{"formula": "Ti2Hf2O", "sg": "P4/mmm", "case": "uniaxial strain ε = -1% along [110]", "xc": "r2SCAN", "lowest Γ-point phonon frequency excluding acoustic modes (imaginary reported as negative) [cm⁻¹]": 130.7}
{"formula": "perovskite TaKO3", "case": "uniaxial strain ε = +1.5% along [110]", "xc": "mBJ", "calculated Eg^dir [eV]": 4.110, "expt.": "unstrained TaKO3 (Pm-3m): smallest direct gap = 4.15 eV (295 K, spectroscopic ellipsometry)"}